Computed values

monoclinic Cs3GaGe2O7 (#15); r2SCAN; distance to the next valence band: 0.00 eV
Sr4Pt (Pm-3m); r2SCAN; permittivity at 633 nm (ε1): -8.6; permittivity at 633 nm (ε2): 6.9
monoclinic PdTe2O5 (#15); r2SCAN+rVV10; elastic constant (C46): -3.8 GPa
monoclinic La2AsH3 (#12); r2SCAN; hole mass (at 4° from [10−1]): 0.44 m_e; hole mass (at 23° from the normal to the ab plane): 1.2 m_e; hole mass (along b): 1.5 m_e
orthorhombic Sc2Zn3Sn (#69); r2SCAN; states at the Fermi level per eV per atom of its element (Sc 3d): 1.15; states at the Fermi level per eV per atom of its element (Zn 3d): 0.013; states at the Fermi level per eV per atom of its element (Sn 5s): 0.007; states at the Fermi level per eV per atom of its element (Sn 5p): 0.12
tetragonal Sc2PtAl8 (#123); r2SCAN; unscreened plasma energy of free electrons: 4.82 eV; least unscreened plasma energy over polarisations: 3.00 eV; lowest plasmon: 16.28 eV; sunlight absorbed by an opaque piece: 42 %; daylight through a 10 nm film: 16 %; width of hyperbolic range: 0.00 eV
orthorhombic Cu5Au6Zn (#71); r2SCAN; nearest neighbours (Cu–Au): 2.68 Å; nearest neighbours (Au–Zn): 2.70 Å
tetragonal Ca2HfRh5Si2 (#127); r2SCAN; permittivity at 633 nm (ε1): -0.46; permittivity at 633 nm (ε2): 13
monoclinic Zr6RhAu5 (#12); r2SCAN; energy of formation: -0.57 eV per atom
orthorhombic Ac4IrBr5 (#71); r2SCAN+rVV10; colour CIELAB (L*): 50; colour CIELAB (a*): 5; colour CIELAB (b*): -1; colour CIELAB (C*): 5
monoclinic Pd6AuAl2 (#12); r2SCAN; absorption of a small sphere in water (400 to 700 nm): 19 μm²/μm³; absorption of a small sphere in water (700 to 1350 nm): 5.0 μm²/μm³
trigonal TlAgCeCl6 (#163); r2SCAN+rVV10; energy above hull: 47 meV/atom; cohesive energy: 3.65 eV/atom; density: 3.99 g/cm³; formation energy with spin-orbit coupling: -1.664 eV/atom
C14H14IN3 (P-1); r2SCAN+rVV10 shifted to the HSE06 gap; refractive index at 589 nm (at 15° from a): 1.72; refractive index at 589 nm (at 32° from c): 2.00; refractive index at 589 nm (at 33° from b): 2.44
tetragonal CeNiAsO (#129); HSE06; sizes of the largest moments within atomic spheres (Ce): 0.89 μB [experiment: ordered moment = 0.37 μB (tetragonal 1111 (ZrCuSiAs type), for Ce, 2 K, neutron powder diffraction)]
tetragonal BaTaO2N (BTON) (#123); r2SCAN shifted to the HSE06 gap; computed onset above band gap: 0.24 eV; onset of direct absorption at 10 per μm: 2.14 eV; direct absorption at 589 nm: 9.1 per μm; efficiency of an ideal solar cell 0.5 μm thick by direct absorption: 23.0 %
orthorhombic Ba3Au3Zn8 (#71); r2SCAN; energy of formation: -0.37 eV per atom